When the (11$\bar{2}$0) surface of rhombohedral Sn$_2$PbSi (R3m) (6.7 Å thick film) is calculated with PBE+SOC, the mean density of states in a window of roughly ±0.2 eV centred on E$_F$ is 0.496 states/eV per atom.
We ran optB88-vdW on the (110) surface of rock-salt tantalum carbide (Fm$\bar{3}$m) (4.7 Å thick film) and found that its WF is 4.5 eV. When TaC (Fm-3m) is measured, the work function is 3.8 eV.
We ran r2SCAN on Sn4S5Te3 (R3m) and found that its θ$_D$ from the mean sound velocity is 207.0 K.
When the (110) surface of B3 aluminum arsenide (6.0 Å thick film) is calculated with LDA, the ionization potential is 5.5 eV. Experiment gives AlAs (F-43m) an ionisation energy of 6 eV.
When W2SSe3 (P3m1) is calculated with r²SCAN+D3(BJ), the unit-cell edge length a is 3.263 Å and the c is 12.91 Å.
We ran PBE+D3(BJ) on a two-dimensional crystal of rhombohedral HfSSe (R3m) (1-layer-thick film) and found that its average nearest-neighbor distance ⟨d$_{NN}$⟩ is 2.601 Å, its thickness between the outermost atoms is 3.246 Å and its unit-cell edge length a is 3.571 Å.
We ran PBEsol on the (110) surface of cubic LiRuIn$_2$ (Fm$\bar{3}$m) (9.1 Å thick film) and found that its surface energy is 1.1 J/m2.
When the (110) surface of orthorhombic Ti$_2$ZnSi (Pmmm) (9.0 Å thick film) is calculated with optB88-vdW (remark: doubtful: it includes the strain energy of another functional's geometry), the surface energy is 1.7 J/m2.
We ran PBEsol on monoclinic IrNi$_2$Cu$_2$Al$_5$ (Cm) and found that its mean atomic volume is 14 Å3/atom.
When Mg3Zn2O5 (R-3m) is calculated with vdW-DF, the theoretical widest band gap in the vicinity of the Fermi level is 2.812 eV and the theoretical energy gap between occupied and unoccupied states is 2.812 eV.
We ran RPBE on a neutral O self-interstitial in α-quartz silica (cell size N$_{atoms}$ = 27) and found that its theoretical widest band gap in the vicinity of the Fermi level is 4.870 eV and its theoretical energy gap between occupied and unoccupied states is 4.870 eV. Experiment gives undoped SiO2 (P3221) an optical gap of 9.65 eV (low-loss EELS onset).
When monoclinic ordered Ba$_{0.5}$Sr$_{0.5}$TeO$_3$ (Pm) is calculated with SevenNet-0+D3(BJ) (machine-learned potential), the mean atomic volume is 18 Å3/atom.
We ran MACE-MPA-0+D3(BJ) (machine-learned potential) on the (001) surface of TiO2 (Pnma) (4.5 Å film) (remark: doubtful) and found that its surface energy is 1.0 J/m2. As measured, TiO2 (rutile, P42/mnm) has a mean surface energy of 2.2 J/m² (calorimetry).
We ran LDA on trigonal IrCuAl$_3$ (P3m1) and found that its mean density of states in a window of roughly ±0.2 eV centred on E$_F$ is 0.202 states/eV per atom.
We ran PBEsol on cubic Cs$_2$AgBiI$_6$ (cesium silver bismuth iodide) (Fm$\bar{3}$m) and found that its average high-frequency dielectric constant is 7.394, its long-wavelength refractive index n$_∞$ averaged over polarisation directions is 2.719 and its birefringence Δn (n$_e$ − n$_o$) is 0.000.
We ran r2SCAN on zinc-blende CdSe (F-43m) and found that its mean atomic volume is 29 Å3/atom. When CdSe (P63mc) is measured, the volume is 28.05 Å³/atom (diffraction).